When TiSn2O4 (space group P42/mbc) is calculated with DFT-r2SCAN, the mean atomic volume is 15.4 A^3/atom.
We ran r²SCAN+U on MnFe7(PO4)8 (space group Pm, no. 6) and found that its mean atomic volume is 11.5 A^3/atom.
When Rh16W7SeO48 (space group Fmmm, no. 69) is calculated with DFT-r2SCAN, the mean atomic volume is 10.7 A^3/atom.
We ran r²SCAN+rVV10 on BaMgTe2 (space group Pnma, no. 62) and found that its mean atomic volume is 34.8 A^3/atom.
When InAsO3 (space group Pnma) is calculated with DFT-HSE06, the mean atomic volume is 12.5 A^3/atom.
We ran r²SCAN+rVV10 on Ga15IrSe40 (space group P1, no. 1) and found that its mean atomic volume is 25.6 A^3/atom.
When TbPdGa (space group Pnma) is calculated with DFT-r2SCAN, the mean atomic volume is 19.6 A^3/atom.
We ran DFT-r2SCAN on Nb4InC2 (space group Cmcm, no. 63) and found that its mean atomic volume is 14.9 A^3/atom.
When BaLaGa3O7 (space group Cmm2, no. 35) is calculated with DFT-HSE06, the mean atomic volume is 15.1 A^3/atom.
When Ba2CoSi2O7 (space group P-42_1m, no. 113) is calculated with DFT-HSE06, the mean atomic volume is 15.3 A^3/atom. Experiment gives it a volume of 14.85 Å³/atom (293 K, diffraction).
We ran r²SCAN+rVV10 on AgHg2InS4 (space group I-4, no. 82) and found that its mean atomic volume is 24.9 A^3/atom.
When Y6Pt2Al (space group Immm) is calculated with DFT-r2SCAN, the mean atomic volume is 26.4 A^3/atom.
When NdIO5 (space group C2/c, no. 15) is calculated with DFT-r2SCAN, the mean atomic volume is 14.7 A^3/atom.
When Ti2Co3Pt3 (space group Pmmm, no. 47) is calculated with DFT-r2SCAN, the mean atomic volume is 13.4 A^3/atom.
When CuHg2InSe4 (space group Pmn2_1, no. 31) is calculated with DFT-r2SCAN, the mean atomic volume is 26.9 A^3/atom.
When CdSn7Nb8O28 (space group C2) is calculated with r²SCANh, the mean atomic volume is 14.2 A^3/atom.